First-principles data

Crystal	Space group	Method	Calculated VBM–CBM gap [eV]	measured
hexagonal K₃PtI	P6̄m2, no. 187	HSE06 hybrid DFT	2.6	-
orthorhombic Ti₂SnO₄	Imm2, no. 44	r2SCAN+U+rVV10	0.0	-
orthorhombic Cd₃TeSe₂	Fdd2, no. 43	HSE06 hybrid DFT	1.4	-
rhombohedral In₂Se₃	R3m, no. 160	DD-RSH-CAM with spin-orbit coupling	1.7	band gap = 1.25 eV (alpha (3R), rhombohedral layered, 300 K, scanning tunnelling spectroscopy)
triclinic Bi₂CuInO₆	P1, no. 1	r2SCAN+rVV10	0.4	-
orthorhombic CsPbBi	P2₁2₁2₁, no. 19	HSE06 hybrid DFT	1.3	-
Y2O3	P6122	r2SCAN meta-GGA	3.7	Y2O3 (cubic, Ia-3): band gap = 5.6 eV
monoclinic Cu₂HfO₃	C2/m, no. 12	r2SCAN meta-GGA	1.3	-
hexagonal Zn₃ScN₃	P6₃/mcm, no. 193	r2SCAN meta-GGA	1.5	-
orthorhombic Cs₄Bi₃O₂F₁₅	Pmm2, no. 25	HSE06 hybrid DFT	3.9	-
triclinic Gd₂Ni₂O₅	P1̄, no. 2	r2SCAN+U	2.5	-
triclinic TlAgHg₂Si₂O₂F₁₂	P1, no. 1	HSE06 hybrid DFT	1.6	-
Sb2O3	P212121	r2SCAN meta-GGA	3.0	Sb2O3 (phase not stated): band gap = 4.2 eV
Cs7Sc4VS12	P3m1	HSE06 hybrid DFT	2.5	-
monoclinic In₂Sn₂O₅	C2/m, no. 12	r2SCAN+rVV10	0.3	-
hexagonal Rh(NO₂)₃	P6₃, no. 173	HSE06 hybrid DFT	4.8	-